With r²SCAN, we obtain for Re2NbTi (space group Fm-3m) a V/N of 15.6 Å³ per atom. With r2SCAN+U, we obtain for Tl2Ti2GeMoO10 (space group Pna2_1) a V/N of 15.8 Å³ per atom. With r2SCAN+U, we obtain for Ni5O8 (space group Imm2) a V/N of 10.1 Å³ per atom. Calculations on 1T-TaSe2 with rev-vdW-DF2 yield a V/N of 21.8 Å³ per atom. In the lab, TaSe2 (P63/mmc) shows a volume of 21.75 Å³/atom (diffraction). With r2SCAN+U, we obtain for Nb2Mo3O14 (space group P21/m) a V/N of 14.0 Å³ per atom. With r²SCAN, we obtain for ReTa2B2 (space group P4/mbm) a V/N of 11.9 Å³ per atom. Calculations on GaTlO2 (space group Ima2) with r2SCAN+rVV10 yield a V/N of 15.5 Å³ per atom. With HSE06, we obtain for AlN a V/N of 10.4 Å³ per atom. Experiment gives it a volume of 10.43 Å³/atom (diffraction). With r2SCAN+rVV10, we obtain for fluorite ZrO2 a V/N of 10.9 Å³ per atom. In experiments on it, the volume is 10.99 Å³/atom (diffraction). Calculations on ZnCd2HgMg4Sb16 (space group P1) with r2SCAN+rVV10 yield a V/N of 30.6 Å³ per atom. Calculations on AgThNaAs2 (space group P3m1) with r²SCAN yield a V/N of 25.1 Å³ per atom. With r2SCAN+U+rVV10, we obtain for VOF3 (space group Cmcm) a V/N of 12.9 Å³ per atom. When VOF3 (P21/c) is measured, the volume is 13.02 Å³/atom (183 K, diffraction). Calculations on Cu2KSbSe4 (space group I-42m) with HSE06 yield a V/N of 26.8 Å³ per atom. With r²SCAN, we obtain for MgRhIn (space group P42/mmc) a V/N of 20.2 Å³ per atom. Calculations on PtPd2K3Cs3C6 (space group Cm) with r²SCAN yield a V/N of 26.7 Å³ per atom. Calculations on TiZnN2 (space group I-42d) with HSE06 yield a V/N of 12.0 Å³ per atom. Calculations on AlCu3S4 (space group I-42m) with r²SCAN yield a V/N of 17.9 Å³ per atom. Calculations on Li2MgSe2 (space group R3m) with r2SCAN+rVV10 yield a V/N of 21.5 Å³ per atom. Calculations on Cu2AlBSe4 (space group I-4) with r²SCAN yield a V/N of 19.2 Å³ per atom. Calculations on SnZnCdHgCs2Sb4 (space group C222) with HSE06 yield a V/N of 39.2 Å³ per atom. With r²SCAN, we obtain for InS (space group Pnnm) a V/N of 27.4 Å³ per atom. As measured, it has a volume of 23.29 Å³/atom (diffraction). Calculations on K2V4O13Se (space group P1) with r²SCAN yield a V/N of 16.6 Å³ per atom. With r²SCAN, we obtain for Zr4LiN5 (space group I4/m) a V/N of 11.7 Å³ per atom. Calculations on Hf3CS2 (space group P6_3/mmc) with r²SCAN yield a V/N of 15.6 Å³ per atom. Calculations on ScCsP2S6 (space group P312) with r2SCAN+rVV10 yield a V/N of 28.9 Å³ per atom. With HSE06, we obtain for Si2B2O7 (space group Pmn21) a V/N of 11.3 Å³ per atom. Calculations on BiIn4Hg2 (space group P-1) with r²SCAN yield a V/N of 27.3 Å³ per atom. With r2SCAN+rVV10, we obtain for Cd2Hg (space group I4/mmm) a V/N of 22.1 Å³ per atom. Calculations on LuLi3At6 (space group C2/m) with r2SCAN+rVV10 yield a V/N of 35.2 Å³ per atom. Calculations on TlPF6 (space group Pa-3) with r2SCAN+rVV10 yield a V/N of 14.2 Å³ per atom. Experimentally, it has a volume of 15.64 Å³/atom (diffraction). With r²SCAN, we obtain for MoLi2SiN4 (space group I-4) a V/N of 11.3 Å³ per atom. Calculations on CaAu2O4 (space group I41/a) with r2SCANh yield a V/N of 12.9 Å³ per atom. Experimentally, it has a volume of 12.86 Å³/atom (diffraction).